{"formula": "CdZn4Se3Te2", "sg": "Cm, #8", "xc": "r2SCAN+rVV10", "volume [Å³ per atom]": 26}
{"formula": "Lu9Al3O2", "sg": "P-3m1", "xc": "PET-OMat-S (machine-learned potential)", "volume [Å³ per atom]": 21}
{"formula": "Co2PdNi9", "sg": "P4/mmm, #123", "xc": "r2SCAN", "volume [Å³ per atom]": 11}
{"formula": "Mg2TeSO8", "sg": "P-4m2, #115", "xc": "SevenNet-l3i5 (machine-learned potential)", "volume [Å³ per atom]": 23}
{"formula": "B2 TiAu", "case": "at a pressure of 5 GPa", "measured": "TiAu (Pm-3m) at ambient pressure: volume 17.23 Å³/atom (diffraction)", "xc": "LDA", "volume [Å³ per atom]": 16}
{"formula": "VCu3", "sg": "P63/mmc", "xc": "PET-OMat-S (machine-learned potential)", "volume [Å³ per atom]": 12}
{"formula": "SrCaAl2O5", "sg": "Cm, #8", "xc": "rigid-ion Morse (force field)", "volume [Å³ per atom]": 12}
{"formula": "BAl2N2As", "sg": "P3m1", "xc": "PBEsol", "volume [Å³ per atom]": 12}
{"formula": "AlSiTaO6", "sg": "P42nm, #102", "xc": "PBEsol", "volume [Å³ per atom]": 9}
{"formula": "L12 TiAl3", "sg": "Pm-3m", "case": "-2% uniaxial strain along [110]", "xc": "PET-MAD-S 1.6 (machine-learned potential)", "volume [Å³ per atom]": 15}
{"formula": "Ca8Co", "sg": "Fm-3m, #225", "xc": "PET-OMAD-S (machine-learned potential)", "volume [Å³ per atom]": 36}
{"formula": "B20 CoSi", "sg": "P213", "case": "+3% biaxial strain in the (110) plane", "xc": "r2SCAN", "volume [Å³ per atom]": 11}
{"formula": "Zr6MnSn2", "sg": "P-62m, #189", "case": "at a pressure of 4 GPa", "xc": "PET-OMat-S (machine-learned potential)", "volume [Å³ per atom]": 21}
{"formula": "BaIr2Tl5", "sg": "Immm", "xc": "r2SCAN", "volume [Å³ per atom]": 26}
{"formula": "LiZrCu4", "sg": "F-43m", "xc": "BLYP", "volume [Å³ per atom]": 15}
{"formula": "Al3Y3AgCuZn", "sg": "P-6", "xc": "r2SCAN", "volume [Å³ per atom]": 20}
{"formula": "LaSc2O4", "sg": "Cmcm, #63", "xc": "HSE06", "volume [Å³ per atom]": 13}
{"formula": "Ti3V3C4", "sg": "P3m1, #156", "xc": "HSE06", "volume [Å³ per atom]": 11}
{"formula": "Ga7N2P5", "sg": "I-4m2, #119", "case": "+2.25% uniaxial strain parallel to [001]", "xc": "r2SCAN", "volume [Å³ per atom]": 18}
{"formula": "HfNiGe", "sg": "P-62m, #189", "xc": "PBEsol", "volume [Å³ per atom]": 15}
{"formula": "Sr2ZrBiO6", "sg": "P21/c, #14", "case": "+1.5% uniaxial strain parallel to [010]", "xc": "PBEsol", "volume [Å³ per atom]": 15}
{"formula": "CrRu3", "sg": "Pmmn", "xc": "HISS", "volume [Å³ per atom]": 13}
{"formula": "tantalum dioxide (TaO2)", "sg": "Fmm2, #42", "measured": "TaO2 (I41/a): volume 11.31 Å³/atom (diffraction)", "xc": "HSE06+D3(BJ)", "volume [Å³ per atom]": 12}
{"formula": "ZrTaS2Te2", "sg": "P3m1, #156", "case": "-1.2% uniaxial strain parallel to [1-100]", "xc": "r2SCAN+D3(BJ)", "volume [Å³ per atom]": 25}
{"formula": "YAu4Hg2", "sg": "I4/mmm, #139", "xc": "PBEsol", "volume [Å³ per atom]": 20}
{"formula": "AgAuGa2Te8", "sg": "P-1, #2", "xc": "r2SCAN", "volume [Å³ per atom]": 28}
{"formula": "PtSnMoSe6", "sg": "P3m1, #156", "xc": "rev-vdW-DF2", "volume [Å³ per atom]": 23}
{"formula": "Al3Mo2Cu", "sg": "P4/mmm, #123", "case": "under biaxial strain of +1% in the (001) plane", "xc": "r2SCAN", "volume [Å³ per atom]": 15}
{"formula": "Ca2Fe2Cu", "sg": "Immm, #71", "xc": "r2SCAN", "remark": "not the ground state", "volume [Å³ per atom]": 21}
{"formula": "Cu5PdNi2", "sg": "I4/mmm", "xc": "rev-vdW-DF2", "volume [Å³ per atom]": 12}
{"formula": "MgHg2Be2Te5", "sg": "I-4m2, #119", "xc": "PBEsol", "volume [Å³ per atom]": 29}
{"formula": "Pt5NiPdSi2", "sg": "I-4m2, #119", "xc": "PBEsol", "volume [Å³ per atom]": 16}